[LAK] NaCl-type YS: V/N = 21.8 Å³/atom; vs expt.: volume = 20.65 Å³/atom (diffraction)
[vdW-DF3-opt2] SrAl2O4 (P21): V/N = 13.7 Å³/atom; vs expt.: volume = 13.71 Å³/atom (diffraction)
[r2SCAN+D3] Lu5Si3 (P63/mcm): V/N = 21.9 Å³/atom; vs expt.: volume = 22.35 Å³/atom (diffraction)
[HSE06+D3] CoBr2 (P-3m1) (remark: D3 may have made this false): V/N = 23.9 Å³/atom
[optB86b-vdW] hexagonal Ce2O3: V/N = 15.1 Å³/atom; vs expt.: Ce2O3 (P321): volume = 15.80 Å³/atom (diffraction)
[PBEsol] LaB4 (P4/mbm): V/N = 10.9 Å³/atom; vs expt.: volume = 11.21 Å³/atom (diffraction)
[revPBE+D3] chalcopyrite ZnSnAs2 (I-42d): V/N = 24.8 Å³/atom; vs expt.: volume = 25.04 Å³/atom (diffraction)
[SCAN] Na3MoO4Cl (P4/nmm): V/N = 16.0 Å³/atom; vs expt.: volume = 16.66 Å³/atom (296 K, diffraction)
[r2SCAN0] Sr2SnS3F2 (Pnma): V/N = 20.9 Å³/atom; vs expt.: volume = 20.79 Å³/atom (diffraction)
[rVV10] hexagonal Na3Sb (P63/mmc): V/N = 29.5 Å³/atom; vs expt.: volume = 29.48 Å³/atom (diffraction)
[PET-OMATPES (a learned potential that was trained on r2SCAN), at its own relaxed structure and not DFT's] Zr2Ga (I4/mcm): V/N = 20.3 Å³/atom; vs expt.: volume = 20.39 Å³/atom (diffraction)
[vdW-DF3-opt2] KAg2PS4 (I-42m): V/N = 22.1 Å³/atom; vs expt.: volume = 22.56 Å³/atom (diffraction)
[r2SCAN0] NdIr2 (Fd-3m): V/N = 18.3 Å³/atom; vs expt.: volume = 18.33 Å³/atom (diffraction)
[HSE06] Yb2CdS4 (Fd-3m): V/N = 24.6 Å³/atom; vs expt.: volume = 24.24 Å³/atom (diffraction)
[BLYP] LuMnO3 (P63cm): V/N = 12.5 Å³/atom; vs expt.: volume = 11.96 Å³/atom (293 K, diffraction)
[BEEF-vdW] iridarsenite (IrAs2) (P21/c): V/N = 18.3 Å³/atom; vs expt.: volume = 17.34 Å³/atom (diffraction)